{"compound": "Hf4CN2", "space_group": "I4/mmm", "system": "S substituting for N, 1 in 10", "method": "SevenNet-l3i5 (machine-learned potential)", "ΔE_sub [eV]": 1.33}
{"compound": "InAlN2", "space_group": "R3m", "system": "C on the N site (CN) (next to 1 Al and 3 In), substituted fraction x = 1/14", "method": "GGA-PBEsol", "remark": "doubtful: the moment doesn't fit the electron count, so bands are partly filled on this k-mesh", "total spin moment per cell [Bohr magnetons]": 0.798, "maximum spin magnetic moment on a single atom [Bohr magnetons]": 0.171}
{"compound": "EuZn3", "space_group": "Fm-3m", "system": "(110) facet, film thickness 7.0 Å", "method": "PW91", "maximum spin magnetic moment on a single atom [Bohr magnetons]": 6.782}
{"compound": "TiSi2-type TiGe2", "system": "(010) facet, film thickness 6.4 Å", "method": "GGA-PBEsol", "electronic DOS in a window of about ±0.2 eV centered on the Fermi energy [states/eV per atom]": 0.510}
{"compound": "Sb2ScFeO6", "space_group": "R3m", "method": "GGA-PBEsol", "remark": "not the ground state", "net magnetic moment μ [μB per atom]": 0.50}
{"compound": "Cd2HgZnSe4", "space_group": "P1", "system": "Al on the Hg site (AlHg), substituted fraction x = 1/4", "method": "GGA-PBE", "lattice parameter a [Å]": 4.302, "unit-cell parameter b [Å]": 7.442, "unit-cell parameter c [Å]": 7.466, "mean dopant–neighbour distance over the 4 closest atoms [Å]": 2.465, "lattice volume change on a per-atom basis [%]": -0.456}
{"compound": "NbWSe4", "space_group": "P-6m2", "system": "P on the Se site (PSe) (next to 3 W), P doping level: 25%", "method": "DFT-LDA", "remark": "doubtful", "electronic DOS in a window of about ±0.4 eV centered on the Fermi energy [states/eV per atom]": 0.652}
{"compound": "HfTa2ZrSi4", "space_group": "Pmm2", "system": "neutral Hf vacancy defect (VHf), relative to the pure elements, supercell of 32 atoms", "method": "DFT-LDA", "E_form [eV]": 2.70}
{"compound": "CaF2-type CoSi2", "method": "GGA-PBE", "cell volume per atom [Å³ per atom]": 12.9, "experimental value": "volume 12.87 Å³/atom (diffraction)"}
{"compound": "SnSi2Ge3", "space_group": "I-4m2", "system": "(100) facet, film thickness: 6.1 Å, termination: H", "method": "DFT-LDA", "computed smallest valence-to-conduction band gap at the same k-point [eV]": 1.095}
{"compound": "Zr3HfSe8", "system": "Br on the Se site (BrSe) (site 2 of 6) in a sheet, substituted fraction x = 1/24", "method": "GGA-PBEsol", "remark": "doubtful", "workfunction [eV]": 5.05}
{"compound": "LaIn3", "space_group": "Pm-3m", "system": "neutral In antisite on the La site (InLa), supercell size: 32 atoms", "method": "GGA-PBE", "average outward displacement of the defect's nearest neighbors [Å]": -0.044, "largest displacement of a host atom [Å]": 0.044}
{"compound": "HgZn4Se3Te2", "space_group": "R3m", "system": "(11-20) facet, film thickness 4.2 Å", "method": "DFT-LDA", "ionization potential (IP) [eV]": 5.83}
{"compound": "CrCS", "space_group": "Pmn21", "system": "(100) facet, film thickness 7.2 Å", "method": "WC", "remark": "doubtful: the cell's symmetry or starting geometry may have kept it from a lower structure", "workfunction [eV]": 4.86}
{"compound": "Ta2NbC3", "space_group": "P-3m1", "system": "neutral N interstitial defect (N_i), supercell size: 24 atoms", "method": "r²SCAN", "electronic DOS in a window of about ±0.4 eV centered on the Fermi energy [states/eV per atom]": 0.299}
{"compound": "Sb4Se3Te3", "space_group": "P-1", "system": "Ge on the Sb site (GeSb) (next to 2 Se and 4 Te), substituted fraction x = 1/12", "method": "PBE+D3(BJ)", "computed energy gap between occupied and unoccupied states [eV]": 0.000, "computed largest eigenvalue gap in the neighborhood of the Fermi level [eV]": 0.249, "experimental value": "undoped Sb2Se1.5Te1.5 (alloy): optical gap 0.09 eV (optical properties)"}
{"compound": "Ta3CrSe8", "system": "ultrathin sheet", "method": "r²SCAN", "workfunction [eV]": 4.80}
{"compound": "BaGeO3", "space_group": "P212121", "method": "MACE-MPA-0 (machine-learned potential)", "cell volume per atom [Å³ per atom]": 17.8}
{"compound": "BaGe5", "space_group": "Imma", "system": "(110) facet, film thickness 8.4 Å", "method": "GGA-PBEsol", "workfunction [eV]": 4.03}
{"compound": "Sc2GaN3", "space_group": "P-3m1", "system": "Zr substituting for Sc, 1 in 8", "method": "GGA-PBE", "ΔE_sub [eV]": 0.36}
{"compound": "rock-salt ScN", "space_group": "Fm-3m", "system": "(001) surface, 6.8 Å film", "method": "GGA-PBE", "ionization potential (IP) [eV]": 3.50}
{"compound": "double perovskite Ba2ZnMoO6", "method": "GGA-PBE", "computed largest eigenvalue gap in the neighborhood of the Fermi level [eV]": 2.300, "computed energy gap between occupied and unoccupied states [eV]": 2.300}
{"compound": "SrZrO3", "space_group": "Pnma", "system": "Pb on the Sr site (PbSr), substituted fraction x = 1/8", "method": "GGA-PBEsol", "lattice parameter a [Å]": 5.816, "unit-cell parameter b [Å]": 8.170, "unit-cell parameter c [Å]": 5.765, "mean dopant–neighbour distance over the 8 closest atoms [Å]": 2.755, "lattice volume change on a per-atom basis [%]": 0.219}
{"compound": "InAlO3", "space_group": "R3m", "system": "(11-20) surface, 6.5 Å film", "method": "WC", "computed band gap Eg [eV]": 1.66}